DFT results

| crystal | symmetry | system | functional | remark | result | experiment |
|---|---|---|---|---|---|---|
| La4SeO | Cm | - | r2SCAN meta-GGA | - | ρ_calc 5.852 g/cm^3; avg. NN distance rNN 2.644 Å; lattice parameter along the a axis 26.45 Å; unit cell dimension b 3.958 Å; unit cell dimension c 7.331 Å; conventional unit cell angle β 105.8 ° | - |
| Li3H3As2 | Pm | - | N12 | - | lowest zone-center optical phonon frequency (negative if imaginary) -146.7 cm^-1; one-third of the trace of the high-frequency dielectric tensor 4.945; polarization-averaged long-wavelength refractive index 2.224 | - |
| Heusler ScCu2In | Fm-3m | +2% biaxial strain in the (001) plane | CHGNet 0.3.0 (machine-learned potential) | - | atomic volume 16.4 Å³ per atom | unstrained ScCu2In (Fm-3m): volume 16.09 Å³/atom (diffraction) |
| TlGaSSe | P6_3mc | - | rVV10 | - | atomic volume 27.1 Å³ per atom | - |
| CuScTe2 | R3m | - | DFT (PBEsol) | doubtful: the gap is so narrow that the bands may be inverted | harmonic average of the effective mass of holes over crystal directions 0.558 m_e | - |
| IrAlS | Pmn21 | - | SOGGA | - | aggregate shear-wave velocity VS 3.038 km/s; Debye temperature from elastic constants 402.0 K | - |
| Sc2In2AlN5 | R3m | - | PET-OMAD-S+D3(BJ) (machine-learned potential) | - | bulk modulus 213 GPa | - |
| TaTi2CN2 | Cm | - | PET-OMat-S (machine-learned potential) | - | formation energy from the elements -1.02 eV per atom | - |
| WCo3Al2 | P4/mmm | +1.5% biaxial strain in the (001) plane | EAM (force field) | doubtful: it relaxed to a cell whose proportions differ from the given one's by over 8% | atomic volume 13.9 Å³ per atom | - |
| MoRuHg | I4mm | - | DFT (PBEsol) | - | lowest zone-center optical phonon frequency (negative if imaginary) 81.12 cm^-1 | - |
| Zr2CSb | R-3m | - | DFT (PBEsol) | - | density of states within about 0.2 eV of the Fermi energy 0.573 states/eV per atom; mean Fermi velocity ⟨vF⟩ 5.177 10⁵ m/s; VRH shear modulus G 45.90 GPa; modulus of elasticity (Hill average) 124.0 GPa; C11 193.0 GPa; C12 110.1 GPa | - |
| Pd8B3C | P422 | - | DFT (PBEsol) | - | lowest zone-center optical phonon frequency (negative if imaginary) -138.7 cm^-1 | - |
| PtN2 | Pa-3 | -1.5% uniaxial strain along [001] | r2SCAN meta-GGA | - | ρ_calc 13.38 g/cm^3; avg. NN distance rNN 1.630 Å; minimum first-shell distance around N 1.416 Å; d_max from N to its first coordination shell 1.416 Å; average transverse strain 0.180 % | - |
| Ba3HfTi2O9 | P-3m1 | - | r2SCAN meta-GGA | - | atomic volume 13.3 Å³ per atom | - |
| Au2In3Ag | P-4m2 | - | DFT (PBEsol) | without LO-TO splitting | highest optical phonon frequency at Γ 156 cm^-1 | - |
| HfFe4Pd | F-43m | +2.25% shear strain between [110] and [001] | MACE-MPA-0 (machine-learned potential) | - | energy relative to the unstrained structure 2.100 meV/atom; shear stress 2.172 GPa | - |